{"compound": "Sc3Se2SF3", "space_group": "R32", "method": "optB86b-vdW", "computed band gap [eV]": 1.05}
{"compound": "triniobium germanide", "space_group": "Pm-3m", "method": "mBEEF", "volume per atom [Å³/atom]": 16.8, "lab value": "Nb3Ge (Pm-3n): volume = 17.25 Å³/atom (diffraction)"}
{"compound": "InMnSn", "space_group": "P4/nmm", "method": "BEEF-vdW", "average DOS within approximately ±0.4 eV of the Fermi level [states/eV per atom]": 0.594, "near-EF spin polarization [%]": -31.54, "max. atomic spin moment ms [μB]": 3.479}
{"compound": "Si7C", "space_group": "Pmm2", "system": "-0.8% uniaxial strain parallel to [100]", "method": "PET-MAD-S 1.6 (machine-learned potential)", "E_strained − E_unstrained [meV atom⁻¹]": 0.469, "uniaxial stress (tension positive) [GPa]": -1.148}
{"compound": "Mg2Cd3S5", "space_group": "R-3m", "system": "+1% isotropic strain within the (10-10) plane", "method": "r2SCAN", "unit-cell parameter a [angstrom]": 3.779, "unit-cell edge length c [angstrom]": 46.94, "calculated density [g/cc]": 4.647, "mean nearest-neighbour distance [angstrom]": 2.659, "min. Mg–1NN distance [angstrom]": 2.624, "largest Mg–ligand distance in the first coordination shell [angstrom]": 2.652}
{"compound": "Hg2SnGeAs4", "space_group": "I-4", "method": "MS-B86bl", "ΔHf [eV/atom]": -0.02}
{"compound": "Ag3BiS4", "space_group": "I-42m", "method": "HSE06", "remark": "doubtful", "computed smallest direct gap [eV]": 0.241}
{"compound": "TaAu2Al", "space_group": "P63/mmc", "system": "fixed ZrAu2Al cell", "method": "HSEsol", "average DOS within approximately ±0.2 eV of the Fermi level [states/eV per atom]": 0.302}
{"compound": "TaCu2Ga3", "space_group": "P4/mmm", "method": "HSE06", "remark": "doubtful: it includes the strain energy of another functional's geometry", "ΔHf [eV/atom]": -0.08}
{"compound": "Mg3Pd2Cu", "space_group": "P4/mmm", "method": "HSE06", "remark": "without LO-TO splitting", "top zone-centre optical mode [1/cm]": 283}
{"compound": "Ni2C", "space_group": "I4/mcm", "system": "at 8 GPa", "method": "CHGNet 0.3.0 (machine-learned potential)", "lowest optical phonon frequency at Γ (imaginary shown as negative) [1/cm]": -110.1}
{"compound": "potassium lanthanum sulfide", "space_group": "P63/mmc", "method": "LDA", "remark": "without LO-TO splitting", "top zone-centre optical mode [1/cm]": 273}
{"compound": "corundum-type V2O3", "space_group": "R-3c", "method": "PBEsol+SOC", "magnetic moment per atom [μB per atom]": 0.48}
{"compound": "Mg3Zn2S4Te", "space_group": "P1", "method": "SevenNet-l3i5 (machine-learned potential)", "Hill-averaged shear modulus GH [GPa]": 19.76, "Young's modulus E in the Hill approximation [GPa]": 52.81, "ω_max(Γ) of the simulation cell [1/cm]": 336.2, "excess enthalpy over a mechanical mixture of I-4 Zn5S4Te and I-4 Mg5S4Te [meV atom⁻¹]": 15.56, "ν (Hill average)": 0.337, "polycrystalline longitudinal sound velocity [km s⁻¹]": 4.993}
{"compound": "RbTlIn2Se2", "space_group": "P-1", "method": "r2SCAN", "ω_max(Γ) of the simulation cell [1/cm]": 181.1}
{"compound": "Zn2SiGeSb4", "space_group": "I-4", "method": "HSE06", "effective mass of electrons [m_e]": 0.15}
{"compound": "In5Al3As4Sb4", "space_group": "R3m", "method": "r2SCAN", "ΔHf [eV/atom]": -0.32}
{"compound": "Ni2CuSn", "space_group": "I4/mmm", "system": "-1% isotropic strain within the (001) plane", "method": "r²SCAN+rVV10", "average DOS within approximately ±0.2 eV of the Fermi level [states/eV per atom]": 0.499, "mean Fermi velocity ⟨vF⟩ [10⁵ m/s]": 5.594, "E_strained − E_unstrained [meV atom⁻¹]": 0.261, "average in-plane normal stress (+ tensile, − compressive) [GPa]": -1.081}
{"compound": "Zn2ScGa3O8", "space_group": "R-3m", "method": "PBEsol", "bulk modulus K [GPa]": 177}
{"compound": "LaYCu2Al6", "space_group": "Amm2", "system": "on the lattice of LaYCu2In6", "method": "r2SCAN", "remark": "without LO-TO splitting", "top zone-centre optical mode [1/cm]": 234}
{"compound": "SrNbNO2", "space_group": "I4cm", "system": "-0.5% uniaxial strain parallel to [110]", "method": "PBEsol", "E_strained − E_unstrained [meV atom⁻¹]": 0.262, "uniaxial stress (tension positive) [GPa]": -1.306}
{"compound": "Ta8Ni3C", "space_group": "P422", "system": "fixed Ta8Si3C cell", "method": "r2SCAN", "mean nearest-neighbour distance [angstrom]": 2.521, "mean distance between the nickel site and the 10 closest atoms [angstrom]": 2.594}
{"compound": "MgAg2SnSe4", "space_group": "I-42m", "system": "+1% biaxial strain in (100), no Poisson relaxation", "method": "SevenNet-l3i5+D3(BJ) (machine-learned potential)", "E_strained − E_unstrained [meV atom⁻¹]": 1.739, "average in-plane normal stress (+ tensile, − compressive) [GPa]": 0.999}
{"compound": "HfCo2In", "space_group": "Fm-3m", "method": "optB86b-vdW", "average DOS within approximately ±0.2 eV of the Fermi level [states/eV per atom]": 0.427, "mean Fermi velocity ⟨vF⟩ [10⁵ m/s]": 3.804, "near-EF spin polarization [%]": 62.93, "max. atomic spin moment ms [μB]": 0.602}